Computed values

- Pd₂CuSn (P4/mmm): GGA-PBEsol Debye temperature from elastic constants 300.5 K
- C₅FeO₅ (C2/c), at 2 GPa: LDA electron effective mass m* 4.22 m_e
- HfSeTe (I2₁2₁2₁): MACE-MPA-0 (machine-learned potential) volume 38 Å³/atom
- YCoGe (P6₃/mmc): MACE-MPA-0 (machine-learned potential) G_VRH 41.85 GPa, Hill-averaged Young's modulus 108.7 GPa, C11 172.5 GPa, C12 78.00 GPa, C13 74.28 GPa, C33 83.13 GPa
- YLu₂TaO₇ (Cmcm), +2.25% biaxial strain in (001), no Poisson relaxation: GGA-PBEsol orientationally averaged effective hole mass (harmonic average) 1.562 m_e, strain energy per atom 14.28 meV atom⁻¹, mean in-plane normal stress in the tension-positive convention 7.996 GPa
- MoCrPt₆ (P4/mmm): BEEF-vdW theoretical electronic band gap 0.0 eV
- NaHgSe (C2/m), uniaxially strained by -1% along [001]: HSE theoretical electronic band gap 1.9 eV
- InSbSe₄ (C2/m): HSE theoretical electronic band gap 0.0 eV
- In₂CoNiSn₂ (R3m): GGA-PBEsol volume 19 Å³/atom
- MnInSi (Pnma): GGA-PBEsol (remark: doubtful: the gap is so narrow that the bands may be inverted) orientationally averaged effective hole mass (harmonic average) 2.852 m_e
- thiourea (CH4N2S) phase VI (Pnma): r2SCAN+D3(BJ) orientationally averaged effective hole mass (harmonic average) 2.150 m_e
- A15 V₃Al: r²SCAN volume 14 Å³/atom
- MoCr₂C (Cmcm), uniaxially strained by -0.75% along [100]: r²SCAN near-Fermi-level density of states (DOS, window half-width ≈ 0.2 eV) 0.703 states/eV per atom, strain energy per atom 0.745 meV atom⁻¹, uniaxial stress (tension positive) -2.817 GPa
- MnRePt₆Ni (Fmm2): GGA-PBEsol (remark: doubtful) magnetic moment per atom 0.3 Bohr magnetons per atom
- La₂Ag₃Al (Fmmm): r2SCAN+rVV10 formation energy per atom -0.3 eV/atom
- ZnMg2S3 (P3m1): HSE theoretical min. direct gap 3.774 eV
- Hf4Mn (I4/m), on the lattice of Ta4Mn: OFR2 theoretical electronic band gap 0.0 eV
- Ge2Te5 (C2/m): HLE17 electron effective mass m* 0.09 m_e
- PbCoF₄ (C2/m): GGA-PBEsol lowest zone-center optical phonon frequency (negative if imaginary) 64.72 cm⁻¹
- Sc₂Cu₆Ge (C2/m), [100] axis strained by +3%, remaining dimensions unchanged: MACE-MPA-0 (machine-learned potential) strain energy per atom 6.818 meV atom⁻¹, uniaxial stress (tension positive) 4.760 GPa
- ordered HgS₀.₂₅Se₀.₇₅ (Amm2): r²SCAN formation energy per atom -0.2 eV/atom
- Mn₆B₂Si (Immm), under biaxial strain of -0.8% in the (100) plane: GGA-PBEsol volume 9 Å³/atom
- Pb₆SiS₈ (F4̄3m): MACE-MPA-0 (machine-learned potential) volume 35 Å³/atom
- ZnWN₂ (P6₃mc), at 20 GPa: mBEEF volume 10 Å³/atom
- ZrS3 (Cmcm): HSE06+D3 theoretical electronic band gap 1.9 eV; vs experimental value: ZrS3 (P21/m): band gap = 1.91 eV
- ErTiSi (P4/nmm), +2.4% biaxial strain in the (110) plane: HSEsol theoretical electronic band gap 0.0 eV
- PbCd2Se3 (P3m1): PET-OMAD-S (machine-learned potential) volume 31 Å³/atom
- cubic CsSnCl₃: LDA (remark: doubtful: the result may owe much to the strain of another method's geometry) theoretical min. direct gap 0.700 eV; vs experimental value: optical gap = 2.83 eV (at room temperature, by diffuse reflectance, on a powder)
- Pb₃HgS₃Se (R3m): rSCAN volume 26 Å³/atom
- Sn8GePb7 (P-4), -2.4% biaxial strain in the (110) plane, other dimensions held: r²SCAN near-Fermi-level density of states (DOS, window half-width ≈ 0.4 eV) 0.146 states/eV per atom, mean in-plane normal stress in the tension-positive convention -2.229 GPa
- Mn₂RuSn (F4̄3m), moments alternating up-down-up-down: r²SCAN magnetic moment per atom 0.0 Bohr magnetons per atom
- Al7P6Sb (Cm), +1.5% uniaxial strain along [010]: LDA theoretical electronic band gap 0.6 eV